Calculated properties

Calculations on AgBiSe2 (space group P3m1) (on the lattice of AuBiSe2) with PBE+D3 yield a density of states within about 0.2 eV of the Fermi energy of 0.145 states/eV per atom.
Calculations on PtCuAl2 (space group P-3m1) with DFT-PBEsol yield a lowest zone-centre optic mode frequency (negative when imaginary) of 131.7 cm^-1.
With DFT-r2SCAN, we obtain for a 2D sheet of GeSb2Se4 a calculated Eg (direct) of 0.510 eV.
Calculations on WTi3O8 (space group Cmmm) with DFT-PBE yield a lattice parameter a of 6.597 Å, a lattice constant b of 6.719 Å, a length of lattice vector c of 5.911 Å, a density of 5.773 g/cm3 and a mean nearest-neighbour distance of 1.961 Å.
Calculations on 14H-carborundum (space group P3m1) (+3% biaxial strain in the (0001) plane) with PET-OMat-S (machine-learned potential) yield an energy difference ΔE with respect to the unstrained lattice of 31.02 meV per atom and a ⟨σ∥⟩ (tension positive) of 14.80 GPa.
With DFT-PBE, we obtain for cubic zirconium(IV) oxide (space group Fm-3m) (at 5 GPa) an εs of 41.2. Experimentally, ZrO2 (cubic, Fm-3m) at ambient pressure has a static permittivity of 27.2.
Calculations on hcp Ir (space group P63/mmc) (-1.5% biaxial strain in the (11-20) plane) with MEAM (force field) yield a volume of 13.9 A^3/atom. Experiment gives unstrained Ir (Fm-3m) a volume of 14.15 Å³/atom (diffraction).
Calculations on TiNbCN (space group Cm) (+1.5% biaxial strain in the (001) plane) with PET-MAD-S 1.6 (machine-learned potential) yield an energy difference ΔE with respect to the unstrained lattice of 6.569 meV per atom and a ⟨σ∥⟩ (tension positive) of 6.626 GPa.
With DFT-PBEsol, we obtain for Mg3ZnGe2O8 (space group R-3m) (on the lattice of Mg3ZnSi2O8) a calculated Eg (direct) of 2.619 eV.
With DFT-PBEsol, we obtain for In3Ga2P3As2 (space group R3m) (at 3 GPa) (remark: without LO-TO splitting) a highest phonon wavenumber at q = 0 (without LO–TO splitting) of 352 cm^-1.
With DFT-PBEsol, we obtain for Sn3SiC4 (space group P-43m) (+0.75% biaxial strain in the (001) plane) a density of 6.211 g/cm3, a mean nearest-neighbour distance of 2.024 Å, a minimum distance from Si to its nearest neighbors of 1.933 Å, a distance from silicon to the furthest atom in its first coordination sphere of 1.933 Å and an ε⊥ (normal to the (001) plane) of -0.677 %.
Calculations on a sheet of GeBiInTe4 (-0.5% biaxial strain in its plane) with GLLB-SC (remark: doubtful: the k-points may have missed a band edge, or a crossing of bands) yield a reciprocal of the direction-averaged inverse hole effective mass of 0.339 mₑ.
With DFT-PBE, we obtain for Pb2Sn4S3Se3 (space group Pm) (-0.5% uniaxial strain along [001]) a volume of 27.2 A^3/atom.
With MACE-MPA-0 (machine-learned potential), we obtain for Mn2AuPdNi4 (space group Pmmm) a lowest zone-centre optic mode frequency (negative when imaginary) of 90.52 cm^-1.
Calculations on Ru2Co2CuAl3 (space group P2/m) (+3% biaxial strain in the (001) plane, other dimensions held) with SevenNet-0 (machine-learned potential) yield an energy difference ΔE with respect to the unstrained lattice of 25.22 meV per atom and a ⟨σ∥⟩ (tension positive) of 10.01 GPa.
With DFT (LDA), we obtain for GeSSe (space group P3m1) a C44 of 12.01 GPa.